{"formula": "In4CuAg", "sg": "I422", "xc": "SevenNet-0 (machine-learned potential)", "atomic volume [Å^3/atom]": 22}
{"formula": "zinc-blende Si0.5Ge0.5", "sg": "F-43m", "xc": "GFN1-xTB (tight binding)", "atomic volume [Å^3/atom]": 23}
{"formula": "ordered Mg2Si0.5Ge0.5", "sg": "P4/mmm", "xc": "MACE-MPA-0 (machine-learned potential)", "atomic volume [Å^3/atom]": 22}
{"formula": "face-centered tetragonal indium", "xc": "GGA-PBEsol", "atomic volume [Å^3/atom]": 26, "measured": "volume 26.02 Å³/atom (diffraction)"}
{"formula": "3C-germanium carbide", "xc": "GGA-PBE", "atomic volume [Å^3/atom]": 12}
{"formula": "ordered Hf0.5Zr0.5O2", "sg": "Pmmn", "xc": "MACE-MPA-0 (machine-learned potential)", "atomic volume [Å^3/atom]": 12}
{"formula": "Cd3ZnSeSTe2", "sg": "Cm", "xc": "PET-MAD-S 1.6 (machine-learned potential)", "atomic volume [Å^3/atom]": 29}
{"formula": "ordered In0.4Sc0.6N", "sg": "C2/m", "xc": "GGA-PBEsol", "atomic volume [Å^3/atom]": 12}